4H-germanium, uniaxial strain ε = +2% along [0001]
functional: LDA
volume: 22.9 Å³ per atom
expt.: unstrained Ge (Fd-3m): volume 22.63 Å³/atom (298 K, diffraction)

ZrTiMn2Co2 (Pc)
functional: MACE-MPA-0 (machine-learned potential)
energy of formation: -0.29 eV per atom

AlAuSe₂ (I4̄2d, tetragonal)
functional: LDA
volume: 23.3 Å³ per atom

Sn₃P₄ (P4̄3m, cubic), +1.6% biaxial strain parallel to (111), zero out-of-plane strain
functional: r2SCAN
remark: doubtful
hole mass (harmonic mean over directions): 0.344 m_e

Sn₄Ga₃AlSe₄ (Pm, monoclinic)
functional: BEEF-vdW
computed band gap: 0.00 eV

TaBiSr₂O₆ (Amm2, orthorhombic), using the Ba₂BiTaO₆ cell parameters
functional: PBEsol
mean electron mass: 0.67 electron masses

HgCd₃S₄ (R3m, rhombohedral)
functional: LDA
computed smallest direct gap: 0.259 eV

PdV₇ (I4/mmm, tetragonal)
functional: PBEsol
volume: 13.1 Å³ per atom

Zr₃MgN₄ (I4/mmm, tetragonal)
functional: PBEsol
computed band gap: 0.00 eV

CO2-III (Cmce)
functional: RPA@r2SCAN
energy of formation: -1.37 eV per atom

PtFeMnTi (F4̄3m, cubic)
functional: rVV10
Poisson's ratio (Hill average): 0.363
longitudinal speed of sound in a polycrystal: 4.850 km/s
transverse speed of sound in a polycrystal: 2.248 km/s
elastic Debye temperature: 311.3 K

CsCl-type PdTi, under 5 GPa pressure
functional: r2SCAN
density of states within about 0.2 eV of the Fermi level: 1.432 states/eV per atom
mean Fermi velocity: 3.771 10⁵ m/s

CuHfSi₂ (P4/nmm, tetragonal)
functional: HSE06
elastic constant C44: 121.0 GPa
Poisson's ratio (Hill average): 0.237
longitudinal speed of sound in a polycrystal: 5.654 km/s
transverse speed of sound in a polycrystal: 3.320 km/s
elastic Debye temperature: 442.7 K

CoHf₂ (I4/mcm, tetragonal)
functional: PBEsol
energy of formation: -0.33 eV per atom

NbTaAs₂ (Imm2, orthorhombic), biaxial ε∥ = -1.2%, (001) plane
functional: r2SCAN
remark: without LO-TO splitting
top optical phonon: 272 cm⁻¹

SnGaAuSe₄ (I4̄, tetragonal)
functional: HSE06
computed band gap: 1.36 eV